DFT results

compound, space group, case, experiment, functional, remark, ΔEf [eV atom⁻¹]
CoNiGeSi, "P4mm, no. 99", -, -, LDA, doubtful: it includes the strain energy of another functional's geometry, -0.39
TiSiC2, "P3m1, no. 156", -, -, GGA-PBE, doubtful: it includes the strain energy of another functional's geometry, -0.16
TaNbVN3, P-6m2, P-6m2 order with 14% unlike pairs, -, LDA, -, -1.54
ZrW2Mo, "P2/m, no. 10", -, -, PW91, -, 0.07
SnCaHf2O6, "Amm2, no. 38", -, -, SevenNet-l3i5 (machine-learned potential), -, -2.90
Cu3NiAl4, "R3, no. 146", -, -, GGA-PBE, -, -0.29
Nb2VN3, "P-6m2, no. 187", -, -, PET-OMat-S (machine-learned potential), -, -1.11
Pb2Bi2Se5, "P-3m1, no. 164", -, -, LDA, -, -0.45
HfO2, Pca21, -, "HfO2 (monoclinic, P21/c): formation enthalpy = -1145 kJ/mol, or -3.956 eV/atom", GGA-PBE, -, -3.46
PtZrTaNbS8, "P2/m, no. 10", -, -, GGA-PBEsol, doubtful: it includes the strain energy of another functional's geometry, -0.97
CaPTe3, "R-3, no. 148", -, -, PBE+D3(BJ), -, -0.55
platinum silicide (PtSi), "P63/mmc, no. 194", -, PtSi (Pnma): formation enthalpy = -120 kJ/mol (298.15 K), GGA-PBE, doubtful: it includes the strain energy of another functional's geometry, -0.54
SiGe2P4, "P21/m, no. 11", -, -, GGA-PBEsol, -, 0.19
Sn2Ge5Te7, "C2/m, no. 12", -, -, WC, -, -0.15
brownmillerite-type Ca2CoAlO5, -, -, -, PBE+U, -, -2.83
SnZnSe2, "P-6m2, no. 187", -, -, r²SCAN, doubtful: it includes the strain energy of another functional's geometry, -0.46
Ge2N2O, "Cmc21, no. 36", -, -, LDA, doubtful: it includes the strain energy of another functional's geometry, -0.78
Li6MnCl8, "Fm-3m, no. 225", -, -, GGA-PBE, -, -1.70
Mg3SeTe2, "Imm2, no. 44", -, -, MACE-MPA-0 (machine-learned potential), -, -1.01
NiSnSb2, "R3m, no. 160", -, -, WC, doubtful: it includes the strain energy of another functional's geometry, 0.11
CdZnSe2, "R-3m, no. 166", -, -, r²SCAN, doubtful: it includes the strain energy of another functional's geometry, -0.57
In3GaO6, "R3, no. 146", -, -, MACE-MPA-0+D3(BJ) (machine-learned potential), -, -1.85
MoRhIr2, "P3m1, no. 156", -, -, vdW-DF-cx, doubtful: it includes the strain energy of another functional's geometry, -0.12
Cs4MnAs2Cl12, "R-3m, no. 166", -, -, PET-OMat-S+D3(BJ) (machine-learned potential), -, -1.66
Tb3Mn8In4, P63mc, -, -, GGA-PBE, -, -0.01
NiOsCl6, "C2, no. 5", -, -, LDA, -, -0.74
FeNiSi4, "P4/mmm, no. 123", -, -, r²SCAN, -, -0.29
1T-cobalt ditelluride, -, -, "CoTe2 (Pnnm): formation enthalpy = -19.5 kcal/mol (measured at 603-723 K, corrected to 298 K with estimated heat capacity change, emf cell)", r2SCAN+rVV10, doubtful: it includes the strain energy of another functional's geometry, -0.19
Er4FeNi6Ga6, "Im-3m, no. 229", -, -, GGA-PBE, -, -0.33
LiPt2In3, "R3m, no. 160", -, -, GGA-PBE, -, -0.48
InAgO, "P4/mmm, no. 123", -, -, r²SCAN, -, -0.34
Rb2ClI, "R-3m, no. 166", -, -, GGA-PBEsol, -, -1.85